First-principles data

DFT (PBEsol) run on ordered In0.75Ga0.25As [P-4m2, #115] finished: stiffness matrix element C44 = 37.67 GPa, Poisson's ratio (Voigt–Reuss–Hill average) = 0.289, Vickers hardness (empirical model) = 4.314 GPa, speed of sound (longitudinal, polycrystalline) = 4.179 km s⁻¹, transverse sound velocity vt of the polycrystalline aggregate = 2.274 km s⁻¹, θD^el = 252.3 K
DFT (PBE) run on HfZrCO [P3m1, #156], in the HfZrCN lattice finished: near-Fermi-level density of states (DOS, window half-width ≈ 0.2 eV) = 0.240 states/eV per atom, mean carrier speed at the Fermi energy = 4.041 10⁵ m/s
PET-OMAD-S (machine-learned potential) run on ordered Sc0.5In0.5N [P-4m2, #115], -2% equibiaxial strain in (001) finished: volume = 15 Å³ per atom
DFT (PBE) run on rock-salt rubidium iodide (remark: without LO-TO splitting) finished: top zone-centre optical mode = 65 cm^-1 [measured: RbI (Fm-3m): highest zone-centre phonon 76 cm⁻¹ (film, far-infrared transmission)]